DFT results

formula  space group  theory  volume [A^3/atom]  experiment
MnSn₂ (manganese distannide)  I4/mcm  SevenNet-l3i5 (machine-learned potential)  19.8  volume 20.13 Å³/atom (diffraction)